PET-OMat-S (machine-learned potential) run on In5PAs4 in Cm, #8 finished: volume = 29 Å^3/atom
PET-OMat-S (machine-learned potential) run on Pt2GeSi in Pmma, +3% biaxial strain in the (001) plane finished: volume = 16 Å^3/atom
MACE-MPA-0 (machine-learned potential) run on Zn2SiO4 in I4/mmm, #139 finished: volume = 9 Å^3/atom [observed: Zn2SiO4 (R-3): volume 12.52 Å³/atom (diffraction)]
PBE run on FeIr3 in Pm-3m, #221 (remark: not the ground state) finished: volume = 14 Å^3/atom
PBEsol run on ScTlSe2 in R-3m, #166 finished: volume = 25 Å^3/atom
PBE run on CoRh2CuAl8 in Cmmm, #65 finished: volume = 16 Å^3/atom
PBE run on yavapaiite-type BaSnP2O8, -1.5% axial strain in the [010] direction finished: volume = 15 Å^3/atom [observed: unstrained BaSnP2O8 (C2/m): volume 14.13 Å³/atom (293 K, diffraction)]
PBE run on CaSbBr in Fmmm, #69 finished: volume = 30 Å^3/atom
LDA run on wurtzite-derived orthorhombic ZnSnN2 in Pna21, #33 finished: volume = 13 Å^3/atom
PBEsol+D3 run on MgCdZnS3 in P3m1, #156 finished: volume = 22 Å^3/atom
PET-MAD-S 1.6 (machine-learned potential) run on NaAg3I4 in P-43m, #215, (001) in-plane biaxial strain of +1.5% finished: volume = 37 Å^3/atom
SCAN run on GaBP2 in P3m1, +2% biaxial strain in the (0001) plane finished: volume = 16 Å^3/atom
revPBE run on Si2CGe in P3m1, #156 finished: volume = 16 Å^3/atom
PBEsol run on SnSiGe8C2 in Cm, #8, (010) in-plane biaxial strain of +1.6% finished: volume = 20 Å^3/atom
PET-OMat-S (machine-learned potential) run on MnP-type PtSi, (001) in-plane biaxial strain of -1.2% finished: volume = 15 Å^3/atom [observed: unstrained PtSi (Pnma): volume 14.79 Å³/atom (diffraction)]
PET-OMat-S (machine-learned potential) run on CdZnTe2 in R-3m finished: volume = 26 Å^3/atom
PBE run on Dy3V3In in P21/m, #11 finished: volume = 23 Å^3/atom
r²SCAN run on InGa6AlN8 in Pm, -0.5% biaxial strain in the (010) plane finished: volume = 12 Å^3/atom
PET-OMat-S (machine-learned potential) run on TaTi3Si2Ge2 in Pmmm finished: volume = 16 Å^3/atom
PBEsol run on wolframite InTaO4 finished: volume = 12 Å^3/atom [observed: volume 11.98 Å³/atom (diffraction)]
vdW-DF-cx run on SrVAs2 in P21/c, #14 finished: volume = 26 Å^3/atom
PBEsol run on LiCu3O2 in R-3m finished: volume = 12 Å^3/atom
PBE+D3(BJ) run on Al2SeTe2 in R-3m finished: volume = 25 Å^3/atom
r²SCAN run on B2 LuAu in Pm-3m, #221, (111) in-plane biaxial strain of -3% finished: volume = 21 Å^3/atom [observed: unstrained LuAu (Pm-3m): volume 21.35 Å³/atom (diffraction)]